## AlInAsP (space group P222₁, no. 17)
r²SCAN+D3(BJ) results
remark: doubtful: it includes the strain energy of another functional's geometry
heat of formation: -0.5 eV/atom

## Mo₅Lu (space group P4/mmm, no. 123)
PET-OMat-S (machine-learned potential) results
lowest q = 0 optical phonon frequency ν_opt (minus sign if imaginary): 70.75 cm^-1

## Mn₅Cd₂Te₇ (space group R3m, no. 160)
HSE results
remark: not the ground state
maximum site-projected spin moment: 4.706 Bohr magnetons

## TiAgNaRb₂Te₄ (space group C222, no. 21)
r²SCAN results
calculated direct gap Eg,dir: 1.172 eV

## Cu2CdSiSTe2Se (space group Cm)
DD-RSH-CAM results
calculated electronic band gap: 1.4 eV

## ZrTa2TiSi2 (space group Cm)
HSEsol results
density of electronic states g(E) within roughly 0.2 eV on either side of the Fermi level: 0.472 states/eV per atom

## Pd₃Pt (space group P6̄m2, no. 187)
optB88-vdW results
calculated electronic band gap: 0.0 eV

## GaAlB2P4 (space group Amm2)
PBEsol+D3(BJ) results
calculated electronic band gap: 0.5 eV

## NbP (space group I4₁md, no. 109)
r²SCAN results
C33: 281.1 GPa
C44: 110.1 GPa
Γ-point frequency of the computational cell's topmost phonon branch: 394.1 cm^-1
Poisson's ratio νH in the Hill approximation: 0.253
polycrystalline P-wave velocity: 7.369 km s⁻¹
isotropic aggregate VS: 4.238 km s⁻¹
experiment: C33 = 280 GPa (tetragonal, 1.8 K, ultrasound pulse-echo with density), C44 = 109 GPa (tetragonal non-centrosymmetric, single crystal, 77 K, ultrasound pulse-echo)

## In₂Ag₂MgBa (space group P3̄m1, no. 164)
HSE results
calculated electronic band gap: 0.0 eV

## Al₆CuAg (space group Fm3̄m, no. 225)
EAM (force field) results
lowest q = 0 optical phonon frequency ν_opt (minus sign if imaginary): 82.69 cm^-1

## Ba₄S₃Te (space group Pmmm, no. 47)
r²SCAN50 results
calculated electronic band gap: 4.9 eV